First-principles data

Compound; Space group; System; experimental value; Theory; Remark; Result
NbNi5; F-43m; neutral antisite nickel on the niobium sublattice, Nb-rich environment, 24 atoms per supercell; -; DFT-HSE06; doubtful: it includes the strain energy of another functional's geometry; formation energy 0.49 eV
AgCu2Al(1 0 0) surface; Pmmn; 12.9-Å-thick slab; -; MACE-MPA-0 (machine-learned potential); -; surface energy 1.06 J/m2
Ta4FeRh(1 0 1) surface; P4/mcc; 5.9-Å-thick slab; -; DFT-HSE06; -; work function 4.28 eV
NbTi3O8; Pmm2; neutral antisite niobium on the titanium sublattice (site 3 of 3), 24 atoms per supercell; -; HISS; -; density of states within about 0.4 eV of the Fermi level 0.240 states/eV per atom
CsK2CoO2; I4/mmm; Rb substituting for Cs, 1 in 5; -; HISS; -; "calculated widest gap near the Fermi level 3.000 eV; calculated gap between filled and empty levels 3.000 eV; net spin moment of the cell 10 μB; largest spin moment on one atom 1.851 μB"
eulytite (bismuth orthosilicate); -; magnesium at the silicon position, 1 out of 6; undoped Bi4Si3O12 (I-43d): optical gap = 4.35 eV (single crystal, transmission cut-off wavelength); DFT-HSE06; -; "calculated widest gap near the Fermi level 4.363 eV; calculated gap between filled and empty levels 0.337 eV; net spin moment of the cell 2 μB; largest spin moment on one atom 0.151 μB"
Li5IrO4; C2/m; neutral H interstitial, 30-atom cell; -; BLYP; -; "density of states within about 0.4 eV of the Fermi level 0.292 states/eV per atom; spin polarisation near the Fermi level -70.22 %; net spin moment of the cell 5 μB; largest spin moment on one atom 1.261 μB"
CaRuCoSi2; I-4m2; platinum at the cobalt position, 1 out of 5; -; DFT-PBEsol; -; density of states within about 0.4 eV of the Fermi level 0.477 states/eV per atom